{"formula": "rhombohedral NbInO2", "sg": "R-3m", "xc": "PBEsol", "lowest optical-branch frequency at the BZ center (negative for an imaginary mode) [cm^-1]": 43.42}
{"formula": "rhombohedral Ag3TiF7", "sg": "R3m", "xc": "PBEsol", "V/N [Å³/atom]": 13.0}
{"formula": "RuIr3", "sg": "Pmmm", "xc": "PET-OMAD-S (machine-learned potential)", "remark": "without LO-TO splitting", "highest-frequency Γ mode without LO–TO splitting [cm^-1]": 209}
{"formula": "monoclinic K2TeBr4I2", "sg": "C2/m", "xc": "PET-OMAD-S+D3(BJ) (machine-learned potential)", "V/N [Å³/atom]": 33.1}
{"formula": "tetragonal Cu2La2Sb2N", "sg": "I4/mmm", "xc": "r2SCAN", "calculated energy band gap [eV]": 0.00}
{"formula": "trigonal EuLaZn3In", "sg": "P3m1", "xc": "HSE06", "B_0 [GPa]": 41}
{"formula": "rhombohedral Mg2Zn5S5Te2", "sg": "R3m", "xc": "r²SCANh+SOC", "V/N [Å³/atom]": 22.9}
{"formula": "tetragonal LaAgOSe", "sg": "P4/nmm", "xc": "PBEsol", "conduction-band effective mass [m_0]": 0.24}
{"formula": "monoclinic TlCu3S2", "sg": "C2/m", "xc": "r2SCAN", "ΔE_f [eV per atom]": -0.30, "measured": "formation enthalpy -159 kJ/mol (298 K, EMF)"}
{"formula": "tetragonal LaY2ZrO", "sg": "P4/mmm", "xc": "PBEsol", "remark": "without LO-TO splitting", "highest-frequency Γ mode without LO–TO splitting [cm^-1]": 358}
{"formula": "ScGaAl2N4", "sg": "Cmmm", "xc": "PET-OMat-S (machine-learned potential)", "B_0 [GPa]": 228}
{"formula": "monoclinic ordered Cs0.5KRb0.5AuP", "sg": "Pm", "case": "+1% biaxial strain in the (001) plane", "xc": "DD-RSH-CAM", "calculated energy band gap [eV]": 1.95}
{"formula": "orthorhombic Li4Mg2Cd2BiSb3", "sg": "Fmm2", "xc": "PBEsol", "B_0 [GPa]": 39}
{"formula": "monoclinic Zn3In3AsP2Te3", "sg": "Cm", "xc": "BLYP+D3", "harmonic mean of the directional hole effective masses [m_0]": 0.159}
{"formula": "Nb3Ru6InGa2", "sg": "Immm", "xc": "PBEsol", "longitudinal sound velocity v_l (polycrystalline) [km s⁻¹]": 6.116, "transverse acoustic velocity v_T in polycrystalline form [km s⁻¹]": 3.263, "Debye temperature (elastic) [K]": 441.9}
{"formula": "Na2CaSnBr6", "sg": "R3", "xc": "r2SCAN", "conduction-band effective mass [m_0]": 1.29}